Q: What does AM05 give for AlB2-type HfB2 (space group No. 191) (+2% uniaxial deformation along [0001])?
A: The volume per atom is 9.9 Å^3/atom.
When unstrained HfB2 (P6/mmm) is measured, the volume is 9.90 Å³/atom (diffraction).

Task: estimate the PET-OMat-S (machine-learned potential) result for monoclinic Mn2V2O7 (space group No. 15).
Answer: G_H 26.68 GPa, E_Hill 69.51 GPa, VRH Poisson's ratio 0.303, longitudinal wave velocity of the polycrystalline aggregate 5.369 km/s, speed of sound (shear waves, polycrystal) 2.855 km/s and Debye temperature derived from elastic moduli 385.7 K

Q: What does MACE-MPA-0 (machine-learned potential) give for rhombohedral Ca2RhPt3 (space group No. 166)?
A: The bulk modulus B is 122 GPa.

Q: What does PBEsol+DMFT give for VGaS2 (space group R-3m)?
A: The largest screened d-shell local moment in the paramagnetic phase is 0.387 μB, the maximum instantaneous local moment of a d shell is 1.885 μB and the ratio of the quasiparticle effective mass to the band mass is 1.343.

Task: estimate the r²SCAN result for tetragonal CaZn2Si2 (space group No. 139) (lattice fixed to that of CaAu2Si2).
Answer: average nearest-neighbor distance 2.615 Å and Zn-site bond length averaged over the 4 nearest neighbours 2.544 Å

Task: estimate the GGA-PBEsol result for Ruddlesden–Popper Sr3Ru2O7 (space group No. 139) (+2% isotropic strain within the (110) plane).
Answer: net magnetization 0.18 μ_B/atom

Task: estimate the LDA result for KNi2Se2 (space group I4/mmm).
Answer: E_f -0.52 eV atom⁻¹

Q: What does HSE give for Mg2ZrCu (space group P4/mmm)?
A: The average DOS within approximately ±0.2 eV of the Fermi level is 0.524 states/eV per atom and the Fermi velocity averaged over the Fermi surface is 7.092 10⁵ m/s.

Q: What does GGA-PBEsol give for orthorhombic EuAu (space group No. 63)?
A: The Fermi velocity averaged over the Fermi surface is 1.417 10⁵ m/s, the DOS spin polarization near E_F is 75.54 % and the highest spin magnetic moment among all atomic sites is 6.578 μB.

Q: What does AM05 give for tetragonal CuAlBr4 (space group No. 82) (lattice fixed to that of CuGaBr4)?
A: The elastic stiffness coefficient c33 is 16.60 GPa, the elastic stiffness coefficient c44 is 8.84 GPa, the VRH Poisson's ratio is 0.173, the longitudinal wave velocity of the polycrystalline aggregate is 1.980 km/s, the speed of sound (shear waves, polycrystal) is 1.245 km/s and the Debye temperature derived from elastic moduli is 130.0 K.

Task: estimate the r²SCAN result for tetragonal BaYSb (space group No. 139).
Answer: average DOS within approximately ±0.2 eV of the Fermi level 1.295 states/eV per atom

Q: What does r²SCAN give for monoclinic FePt2Ni4 (space group No. 12)?
A: The E_f is -0.10 eV atom⁻¹.